Computed values

Formula & Space group & System & Functional & Remark & Result & expt. \\
\hline
2H-silver & - & - & DFT (LDA) & - & DOS within ~0.4 eV of E$_F$ 0.270 states/eV per atom & - \\
lead bromide & - & 2D sheet, parallel-stacked bilayer with Br directly above non-interfacial Br & HSE06@PBE & - & electron affinity (EA) 4.0 eV & - \\
PtNiSe$_2$ & - & 2D sheet, double layer, interlayer rotation 180°, Se at the Ni top site & PBE+D3(BJ) & doubtful & electron work function 5.0 eV & - \\
FeMo & P4/nmm & SL with (m, n) = (2, 2) & DFT-PBE & not the ground state & DOS within ~0.4 eV of E$_F$ 0.983 states/eV per atom; spin polarization near E$_F$ 13.42 %; maximum local spin moment 2.172 Bohr magnetons; direction-averaged Drude plasma frequency 5.334 eV; Drude ħω_p (ab-plane component) 5.315 eV; bare c-axis plasma frequency ω$_p$,c 5.371 eV & - \\
platinum disulfide & - & 2D sheet, parallel-stacked bilayer with S directly above non-interfacial S & HSE06@PBE & doubtful: the step to a band edge, which was taken from another method's bands, may not hold here & calculated band-gap energy 1.3 eV & - \\
CuGeO$_2$ & P3m1 & - & DFT (LDA) & - & ΔE$_f$ -0.9 eV per atom & - \\
BaAgAs & P6$_3$/mmc & - & PET-MAD-S 1.6 (machine-learned potential) & - & ΔE$_f$ -1.0 eV per atom & - \\
alpha-Ti & P63/mmc & - & DFT-PBEsol & - & ρ × λ parallel to the c axis 9.619 10⁻¹⁶ Ω m² & - \\
Hf2Zr2CN3 & C2/m & 2 + 2 superlattice & PET-OMat-S (machine-learned potential) & - & ΔE$_f$ -1.6 eV per atom & - \\
PdPtNi$_2$Zn$_4$ & Pmmm & SL with (m, n) = (1, 1) & DFT-PBEsol & - & DOS within ~0.4 eV of E$_F$ 0.314 states/eV per atom & - \\
orthorhombic CaCl2 & Pnnm & - & DFT (LDA) & - & cell volume per atom 26 Å^3/atom & volume = 28.09 Å³/atom (diffraction) \\
tungsten disulfide & - & 2D sheet & HSE06@PBE & - & calculated band-gap energy 2.5 eV & - \\
HfSe2 & - & sheet, two layers, parallel, Se over a deeper Se & HSE06+D3(BJ)-ATM & - & calculated smallest valence-to-conduction band gap at the same k-point 2.202 eV & - \\
HfCoNi & Imma & SL with (m, n) = (1, 1) & optB88-vdW & - & net magnetic moment μ 0.0 Bohr magnetons per atom & - \\
ordered ZnSe$_{0.5}$Te$_{0.25}$S$_{0.25}$ & Pm & SL with (m, n) = (1, 1) & DFT-PBEsol & - & D$_{calc}$ 5.272 g cm⁻³; ⟨d$_{NN}$⟩ 2.402 Å; a 6.577 Å; unit cell dimension b 4.004 Å; c-axis lattice parameter 6.926 Å; interaxial angle β in the conventional cell 90.01 ° & - \\
WVSeSTe2 & P3m1 & 1 + 1 superlattice & PBE+D3(BJ) & - & ΔE$_f$ -0.5 eV per atom & - \\